Calculated properties

With HSE06+D3(BJ), we obtain for BiSbSTe2 (Cm) a calculated lowest direct band-gap energy E_dir of 0.790 eV. With DFT-HSE06, we obtain for CuIn3P2Te2 (P-4m2) a calculated lowest direct band-gap energy E_dir of 0.833 eV. With DFT-r2SCAN, we obtain for BaPdO3 (P63mc) (+1.2% uniaxial strain along [11-20]) a calculated lowest direct band-gap energy E_dir of 2.095 eV. Calculations on AgBa2ReO6 (Fm-3m) with DFT-PBEsol (remark: doubtful: two programs disagree under PBEsol) yield a calculated lowest direct band-gap energy E_dir of 0.721 eV. With WC, we obtain for the lithium barium strontium arsenide Li2BaSrAs2 (No. 164) a calculated lowest direct band-gap energy E_dir of 0.966 eV. Calculations on C2H3AgClN (No. 11) (under an applied pressure of 3 GPa) with HSE06+D3(BJ) yield a calculated lowest direct band-gap energy E_dir of 4.268 eV. Calculations on zinc-blende ZnS ((111) plane strained biaxially by -2%) with DFT-HSE06 yield a calculated lowest direct band-gap energy E_dir of 3.431 eV. Experiment gives ZnS (sphalerite, F-43m) a band gap of 3.8 eV (p-type). With LAK, we obtain for Sc2S3 (R-3c) a calculated lowest direct band-gap energy E_dir of 2.337 eV. In the lab, Sc2S3 (Fddd) shows a band gap of 2.8 eV. Calculations on K3TaS4 (P-43m) with DFT-HSE06 yield a calculated lowest direct band-gap energy E_dir of 4.082 eV. With DFT-HSE06, we obtain for GaAlB2Sb4 (No. 8) a calculated lowest direct band-gap energy E_dir of 0.753 eV. With DFT (LDA), we obtain for the tin chloride SnCl3 (No. 12) a calculated lowest direct band-gap energy E_dir of 2.461 eV. With DFT-HSE06, we obtain for kesterite Ag2ZnSnTe4 ((001) plane strained biaxially by +1.5%) a calculated lowest direct band-gap energy E_dir of 0.863 eV, a total energy per atom referenced to zero strain of 1.383 meV per atom and an average in-plane stress (tensile positive) of 0.640 GPa. Calculations on Li2BaS2 (I4/mmm) with r²SCAN0 yield a calculated lowest direct band-gap energy E_dir of 3.906 eV. Calculations on CdZn4Se2Te3 (R3m) (on the lattice of CdZn4S2Te3) with DFT-HSE06 yield a calculated lowest direct band-gap energy E_dir of 1.654 eV. With HSE06+D3(BJ), we obtain for I8BrCl3 (No. 1) a calculated lowest direct band-gap energy E_dir of 2.415 eV. With DFT (LDA), we obtain for cubic Tl2SiF6 a calculated lowest direct band-gap energy E_dir of 4.472 eV. With DFT-HSE06, we obtain for the potassium tantalum oxide KTaO3 (No. 221) ([001], [110] shear strain component = +3.6%) a calculated lowest direct band-gap energy E_dir of 4.017 eV. As measured, unstrained KTaO3 (Pm-3m) has a smallest direct gap of 4.35 eV (single crystal, spectroscopic ellipsometry). Calculations on the magnesium cadmium sulfide MgCd4S5 (No. 160) ((11-20) plane strained biaxially by -1.2%) with DFT-HSE06 yield a calculated lowest direct band-gap energy E_dir of 2.354 eV, a total energy per atom referenced to zero strain of 2.071 meV per atom and an average in-plane stress (tensile positive) of -1.107 GPa. With DFT-HSE06, we obtain for the lithium oxide Li2O (No. 225) (+1% strain along [001], no Poisson relaxation) a calculated lowest direct band-gap energy E_dir of 6.965 eV. Calculations on the rubidium platinum hydride Rb2PtH4 (No. 139) with DD-PBE0 yield a calculated lowest direct band-gap energy E_dir of 5.234 eV. With DFT-HSE06, we obtain for InGaB2N4 (Amm2) a calculated lowest direct band-gap energy E_dir of 3.229 eV. Calculations on ordered chalcopyrite ZnSnP2 (uniaxial strain ∥ [110]: +3%) with DFT-HSE06 yield a calculated lowest direct band-gap energy E_dir of 1.528 eV. When unstrained ZnSnP2 (I-42d) is measured, the band gap is 1.66 eV. Calculations on Ag3TaS2Te2 (No. 5) (in the Ag3BiS2Te2 lattice) with DFT (LDA) yield a calculated lowest direct band-gap energy E_dir of 0.673 eV. Calculations on the strontium calcium selenide Sr3CaSe8 (No. 3) (uniaxial strain ∥ [001]: +2.4%) with optB88-vdW yield a calculated lowest direct band-gap energy E_dir of 0.638 eV.